Computed values

the (010) Cs2Li3Br5 surface [C2/m] (8.7 Å film) was studied in r2SCAN meta-GGA, where its γ_surf equals 0.16 J/m^2.

Within HSE06 hybrid DFT, substitutional phosphorus on the nitrogen site in CaSnN2 [I-42d] (1 in 16) is found to have a substitution energy of 0.23 eV.

Within DFT (PBEsol), substitutional gallium on the molybdenum site in Ba2NbMoO6 [Fm-3m] (1 in 4) is found to have a near-Fermi-level density of states (DOS, window half-width ≈ 0.4 eV) of 0.266 states/eV per atom, a spin polarisation in the vicinity of the Fermi level of 12.03 %, a net spin magnetisation per cell of 4.948 μ_B and a maximum site-projected spin moment of 0.828 μ_B.

Within r2SCAN meta-GGA, a (10-10) film of Fe3Al (about 9 Å thick ({10-10} on the underlying hexagonal axes), with Mn for the outermost Fe) (remark: doubtful) is found to have a workfunction of 4.56 eV.

The (101) surface of V8Ru [I4/mmm] (5.6 Å film) was studied in r2SCAN meta-GGA, where its mean nearest-neighbour (NN) spacing equals 2.415 Å, its extent of the slab's atomic coordinates along the surface normal equals 4.391 Å and its minimum nearest-neighbour distance equals 2.392 Å.

Sc3Rh2Al [P4/mmm] was studied in PBEsol+DMFT, where its largest lasting magnetic moment of any d shell in the paramagnetic regime equals 0.057 μ_B, its maximum instantaneous local moment of a d shell equals 1.194 μ_B and its quasiparticle mass enhancement equals 1.050.

the (11-20) SrZn2P2 surface [P-3m1] (8.1 Å film) was studied in HSE06 hybrid DFT, where its mean nearest-neighbour (NN) spacing equals 2.519 Å, its extent of the slab's atomic coordinates along the surface normal equals 6.243 Å and its minimum nearest-neighbour distance equals 2.370 Å.

In the lab, ScNbO4 (monoclinic wolframite-type, P2/c) shows a band gap of 4.8 eV (powder, UV-vis diffuse reflectance). Within HISS, ScNbO4 [C2/c] is found to have a computed bandgap of 5.80 eV.

In experiments on Mg2Ga (P-62c), the formation enthalpy is -35.1 kJ/mol (referred to solid Mg and solid Ga). Mg2Ga [P63/mmc] was studied in PET-OMAD-S (machine-learned potential), where its heat of formation equals -0.05 eV atom⁻¹.

the (110) LaYAgZn surface [P4mm] (10.2 Å film) was studied in WC (remark: doubtful: it includes the strain energy of another functional's geometry), where its γ_surf equals 1.19 J/m^2.

A thin film exposing the (101) face of Hf3Si2 (about 8 Å thick, with Ti for the outermost Hf) was studied in r2SCAN meta-GGA, where its workfunction equals 3.90 eV.

the (100) Mg2CdZn2Se5 surface [I-4m2] (4.1 Å film) was studied in r2SCAN-L, where its valence band maximum below the vacuum level equals 5.89 eV.

Within r2SCAN meta-GGA, substitutional gallium on the hafnium site in rock-salt HfN [Fm-3m] (1 in 16) is found to have a substitution energy of 4.46 eV.

Within PET-OMat-S (machine-learned potential), a neutral Pd-on-La antisite in BaLaPd2Sb2 [P-3m1] (24-atom cell, from the pure elements) is found to have a defect formation energy of 3.90 eV.

A neutral Al vacancy (7-fold site) in CaFe2Al3 [Cmcm] (24-atom cell) was studied in HSE06 hybrid DFT, where its near-Fermi-level density of states (DOS, window half-width ≈ 0.4 eV) equals 0.326 states/eV per atom, its spin polarisation in the vicinity of the Fermi level equals -4.47 %, its net spin magnetisation per cell equals 19.46 μ_B and its maximum site-projected spin moment equals 2.796 μ_B.

Within HISS, a neutral chlorine-on-selenium antisite defect in Rb2SeCl6 [Fm-3m] (36-atom cell) is found to have a computed width of the largest electronic gap close to EF of 0.940 eV, a computed electronic gap between occupied and empty levels of 0.792 eV, a net spin magnetisation per cell of 1 μ_B and a maximum site-projected spin moment of 0.416 μ_B.

Within PBEsol+D3(BJ), the (11-20) CdAlAsSe surface [R3m] (6.2 Å film) (remark: doubtful: it includes the strain energy of another functional's geometry) is found to have a γ_surf of 0.79 J/m^2.

Within DFT (PBEsol), a neutral bismuth vacancy defect in Zr6GaBi2 [P-62m] (27-atom cell, from the pure elements) is found to have a defect formation energy of 3.89 eV.

A neutral niobium-on-titanium antisite defect (site 2 of 2) in Ti6NbMoC4 [R3m] (24-atom cell) was studied in HISS, where its near-Fermi-level density of states (DOS, window half-width ≈ 0.4 eV) equals 0.466 states/eV per atom.

Within TASK, a neutral tellurium vacancy defect (site 5 of 9) in Zn10STe9 [P1] (40-atom cell) is found to have a computed width of the largest electronic gap close to EF of 1.851 eV and a computed electronic gap between occupied and empty levels of 1.851 eV.

Substitutional scandium on the tantalum site in C15 TaV2 [Fd-3m] (1 in 8) was studied in HSE12, where its near-Fermi-level density of states (DOS, window half-width ≈ 0.4 eV) equals 0.825 states/eV per atom.

Within r2SCAN+D3(BJ)-ATM, orthorhombic CuGeO3 (remark: not the ground state) is found to have a maximum site-projected spin moment of 0.714 μ_B.

The (0001) surface of Rb2KAs [P63/mmc] (10.7 Å film) was studied in rMS-RPBEl, where its valence band maximum below the vacuum level equals 1.72 eV.

The (100) surface of TiNiGeSi [Pmn21] (5.8 Å film) was studied in r2SCAN meta-GGA, where its computed bandgap equals 0.00 eV.

InGa2BP4 [R3m] was studied in DFT (PBEsol), where its computed electronic gap between occupied and empty levels equals 0.081 eV.

As measured, SrCaGe (Pnma) has a volume of 30.77 Å³/atom (diffraction). Within r2SCAN+D3(BJ), SrCaGe [P-62m] is found to have a mean atomic volume of 30.0 Å3/atom.

Sn2Ge5 [P-1] was studied in v2-sregTM, where its near-Fermi-level density of states (DOS, window half-width ≈ 0.4 eV) equals 0.067 states/eV per atom.

A neutral aluminum vacancy defect in CaMgAl [C2/m] (36-atom cell) was studied in HSE06 hybrid DFT, where its near-Fermi-level density of states (DOS, window half-width ≈ 0.4 eV) equals 0.437 states/eV per atom.

A (100) film of Ca2Cu2Ga (about 8 Å thick, with Ba for the outermost Ca) was studied in HISS, where its near-Fermi-level density of states (DOS, window half-width ≈ 0.2 eV) equals 0.470 states/eV per atom.

Within DFT-LDA, the (110) surface of Cs5F4Cl [C2/m] (8.1 Å film) (remark: doubtful: it includes the strain energy of another functional's geometry) is found to have a γ_surf of 0.30 J/m^2.

Cu substituting for Fe in MnFe2Ni2 [R-3m] (1 in 14) was studied in DFT (PBEsol), where its near-Fermi-level density of states (DOS, window half-width ≈ 0.4 eV) equals 1.394 states/eV per atom, its spin polarisation in the vicinity of the Fermi level equals 0.18 %, its net spin magnetisation per cell equals 49.34 μ_B and its maximum site-projected spin moment equals 2.439 μ_B.

Ag4SbSe4 [C2/m] was studied in HSE06 hybrid DFT (remark: doubtful: it includes the strain energy of another functional's geometry), where its heat of formation equals -0.10 eV atom⁻¹.